[HSE06] Cu₃VSe₂S₂ (space group Cmm2): calculated minimum direct band gap = 2.296 eV
[LDA] MoSnSe₄ (space group P6̄m2): density of states within about 0.2 eV of the Fermi energy = 0.325 states/eV per atom
[PET-OMat-S (machine-learned potential)] Mo₂Ga₃ (space group P4/m): bulk modulus K = 150 GPa
[SevenNet-l3i5 (machine-learned potential)] ordered Zr₀.₅Ti₀.₅Se₂ (space group P2₁/m): E_f = -1.13 eV per atom
[rVV10] HfZrSe₂Te₂ (space group P2/m), -1.2% [001] uniaxial strain: calculated electronic band gap = 0.00 eV
[HSE06@PBE] AlGaAsP (space group Pmm2), -2.4% biaxial strain in the (010) plane: calculated minimum direct band gap = 1.728 eV
[PET-OMAD-S (machine-learned potential)] TiTaSiGe (space group Pmm2): atomic volume = 15.6 Å3/atom
[PBEsol] ordered Ta₀.₅Nb₀.₅O₂ (space group Cmmm), at a pressure of 20 GPa: density of states within about 0.2 eV of the Fermi energy = 0.422 states/eV per atom
[MACE-MPA-0 (machine-learned potential)] ordered Mg₀.₂Zn₀.₈S (space group R3m), biaxially strained by +1% in the (0001) plane: E_strain = 1.720 meV atom⁻¹, mean in-plane normal stress in the tension-positive convention = 1.302 GPa
[rigid-ion Morse (force field)] Sr₂TiZrO₆ (space group P4/mmm): atomic volume = 13.3 Å3/atom
[r2SCAN] Cu₂MnSn (space group Cmcm): unit cell dimension a = 5.692 Å, unit-cell edge length b = 9.677 Å, c-axis length = 4.361 Å, D_calc = 8.317 g cm⁻³, average distance from each atom to its closest neighbor = 2.671 Å, min. Cu–1NN distance = 2.642 Å
[SevenNet-0 (machine-learned potential)] InAlSe₃ (space group C2/m), +4.5% [100] uniaxial strain: atomic volume = 25.2 Å3/atom
[GW (G0W0 from PBE)] HP3-SiS₂, under biaxial strain of +1.5% in the (001) plane, other dimensions fixed: calculated electronic band gap = 4.26 eV
[HSE06@PBE] ordered Ge₀.₅Si₀.₅O₂ (space group Cmmm), at a pressure of 8 GPa: calculated electronic band gap = 5.07 eV
[PBEsol] Ta3VO10 (space group Pm): orientationally averaged effective hole mass (harmonic average) = 3.091 m₀
[PBEsol] In₂GaAlS₆ (space group Cm), biaxially strained by +1% in the (010) plane: atomic volume = 22.2 Å3/atom
[GFN1-xTB (tight binding)] GaIn2BN4 (space group Cm), at 2 GPa: atomic volume = 12.8 Å3/atom
[revPBE] Cd₂Zn₂S₃Se (space group P3m1): conduction-band effective mass = 0.13 m₀
[PBE] HfSnSe₄ (space group Cmmm): density of states within about 0.2 eV of the Fermi energy = 0.171 states/eV per atom
[PBEsol] HfTiO4 (space group Pmmn), at 2 GPa: unit cell dimension a = 3.441 Å, unit-cell edge length b = 3.476 Å, c-axis length = 10.16 Å, D_calc = 7.931 g cm⁻³, average distance from each atom to its closest neighbor = 1.974 Å, min. O–1NN distance = 1.937 Å [experiment: HfTiO4 (Pbcn) at ambient pressure: density 7.21 g/cm³]
[r2SCAN] Ta4AlC3 (space group P63/mmc), +1.2% biaxial strain in the (0001) plane: unit cell dimension a = 3.162 Å, c-axis length = 23.95 Å, D_calc = 12.60 g cm⁻³, average distance from each atom to its closest neighbor = 2.284 Å, min. Ta–1NN distance = 2.178 Å, maximum first-shell bond length around tantalum = 2.257 Å [experiment: unstrained Ta4AlC3 (α (413 MAX phase), P63/mmc): a = 3.11, c = 24.12 Å, density 12.9 g/cm³ (theoretical density from lattice parameters)]
[PBEsol] FePI (space group Pmn21): VRH shear modulus G = 68.29 GPa, Hill-averaged Young's modulus = 167.9 GPa, Poisson's ratio (Voigt–Reuss–Hill average) = 0.229, isotropic aggregate VP = 5.389 km s⁻¹, polycrystalline shear wave velocity = 3.193 km s⁻¹
[PBE] β-tin-type InSb (space group I4̄m2): E_f = 0.00 eV per atom [experiment: InSb (F-43m): formation enthalpy -30.5 kJ/mol]
[PBE] HfSiC₂ (space group P6₃mc): calculated minimum direct band gap = 1.066 eV
[PBE] Cr2CN (space group R-3m), spins alternating (0001) planes: highest spin moment of any atom = 2.019 Bohr magnetons, ΔE vs. ferromagnetic start = -16.42 meV per Cr atom
[r2SCAN] Na3As-type Na₃Sb, +1% [11̄00] uniaxial strain: atomic volume = 29.2 Å3/atom [experiment: unstrained Na3Sb (P63/mmc): volume 29.48 Å³/atom (diffraction)]
[r2SCAN+rVV10] scheelite-type NaReO₄, under biaxial strain of +3.6% in the (001) plane, other dimensions fixed: calculated minimum direct band gap = 4.003 eV
[GFN1-xTB (tight binding)] cubic GaAs, at a pressure of 4 GPa: atomic volume = 22.6 Å3/atom [experiment: GaAs (F-43m) at ambient pressure: volume 22.59 Å³/atom (diffraction)]
[PBEsol] InScO3 (space group C2/m): orientationally averaged effective hole mass (harmonic average) = 2.721 m₀
[PBE] InMnCl₃ (space group R3m) (remark: not the ground state; doubtful: it includes the strain energy of another functional's geometry): E_f = -1.03 eV per atom
[LDA+SOC] TaNbAsP (space group Imm2), biaxially strained by +1% in the (100) plane (remark: doubtful: the k-mesh, or the interpolation on it, may be too coarse): density of states within about 0.2 eV of the Fermi energy = 0.150 states/eV per atom
[PET-MAD-S 1.6 (machine-learned potential)] NbMoCSi (space group R3m), biaxially strained by -3.6% in the (112̄0) plane: E_strain = 37.97 meV atom⁻¹, mean in-plane normal stress in the tension-positive convention = -13.23 GPa